* Fe3O4 in F-43m: revPBE total magnetic moment per atom 1.3 μB per atom [expt.: Fe3O4 (magnetite): saturation moment per atom 0.586 μB (extrapolated to 0 K)]
* MnCoPt3Ni3 in P-4m2: DFT (PBE) total magnetic moment per atom 1.1 μB per atom
* Mn$_{5}$Co$_{4}$Pd in #123: DFT (PBEsol) total magnetic moment per atom 2.1 μB per atom
* Rb2K2Co3O6 in C2/m: r2SCAN meta-GGA total magnetic moment per atom 0.4 μB per atom
* SrLa$_{2}$NiO$_{5}$ in #140: r2SCAN meta-GGA total magnetic moment per atom 0.2 μB per atom
* cubic SrRuO$_{3}$, under an applied pressure of 5 GPa: DFT (PBE) (remark: doubtful) total magnetic moment per atom 0.3 μB per atom [expt.: SrRuO3 (perovskite) at ambient pressure: saturation moment per atom 0.32 μB (approximate, ground state)]
* Sr$_{2}$WMoO$_{6}$ in #225: LAK total magnetic moment per atom 0.2 μB per atom
* PbVCrO$_{4}$ in #62: r2SCAN meta-GGA total magnetic moment per atom 0.7 μB per atom
* Ba₂CuO₆Te in I4/mmm, (110) biaxial strain, ε = +2%: DFT (PBEsol) total magnetic moment per atom 0.1 μB per atom
* Sr$_{2}$CoTeO$_{6}$ in #87: DFT (PBE) total magnetic moment per atom 0.3 μB per atom
* MnPS$_{3}$, two-dimensional structure: DFT (PBEsol) total magnetic moment per atom 0.4 μB per atom
* HFeO$_{2}$ in #2: PBEsol+U total magnetic moment per atom 0.0 μB per atom
* FeCoMnNi in #47: revTPSS total magnetic moment per atom 1.2 μB per atom [expt.: FeCoMnNi (fcc, Fm-3m): saturation moment per atom 0.19 μB (as-cast, not at 0 K)]
* V6Mn2Fe9B5 in Cm: DFT (PBE) total magnetic moment per atom 0.2 μB per atom
* Fe$_{2}$Ge in #194: DFT (PBEsol) total magnetic moment per atom 1.2 μB per atom
* Eu$_{2}$SeTe in #166: DFT (PBEsol) total magnetic moment per atom 3.5 μB per atom
* TiMn3Ag2O8 in Cmc21: r2SCAN meta-GGA total magnetic moment per atom 0.8 μB per atom
* TaRuNiCo in Pmmm: r2SCAN meta-GGA total magnetic moment per atom 0.4 μB per atom
* Sr$_{2}$ZrRuO$_{6}$ in #87, +3.6% uniaxial deformation along [100], cell otherwise fixed: AM05 total magnetic moment per atom 0.2 μB per atom
* Bi$_{2}$MnGeTe$_{5}$ in #156: HSE03 total magnetic moment per atom 0.6 μB per atom
* Li$_{2}$Mn$_{3}$F$_{8}$ in #166: rev-vdW-DF2 total magnetic moment per atom 1.2 μB per atom
* CuNiF$_{4}$ in #65, under uniaxial strain of +3% in the [100] direction: DFT (PBE) (remark: doubtful) total magnetic moment per atom 0.2 μB per atom
* RhCo$_{2}$CuAl$_{2}$ in #115: DFT (PBEsol) total magnetic moment per atom 0.6 μB per atom
* Ba₂HfO₆Ru in P4/mmm, (001) biaxial strain, ε = -1.6%: HSE03 (remark: not the ground state; doubtful: the run may have ended in a false, metastable or unconverged electronic or spin state) total magnetic moment per atom 0.0 μB per atom
* PtPd$_{2}$Co$_{3}$Si$_{3}$ in #38: DFT (PBEsol) total magnetic moment per atom 0.2 μB per atom
* ZrCrN$_{2}$ in #123: DFT (PBEsol) total magnetic moment per atom 0.7 μB per atom
* Nb2WCrN4 in Amm2, -1% biaxial strain in the (001) plane: DFT (PBEsol) total magnetic moment per atom 0.2 μB per atom
* pyrochlore Y$_{2}$Mn$_{2}$O$_{7}$, opposite spins on successive (001) layers: PBE+U total magnetic moment per atom 0.0 μB per atom [expt.: Y2Mn2O7 (Fd-3m): saturation moment per atom 0.4818 μB (powder, 5 K, magnetization versus field)]
* FePt$_{3}$B$_{4}$ in #6: DFT (PBEsol) total magnetic moment per atom 0.1 μB per atom
* CrMnBi$_{2}$ in #164: r²SCAN+rVV10 total magnetic moment per atom 1.8 μB per atom
* Ca3ScCrO6 in R-3c: PBE+U total magnetic moment per atom 0.0 μB per atom
* Mg$_{2}$Ni$_{8}$P in #123: DFT (PBE) total magnetic moment per atom 0.1 μB per atom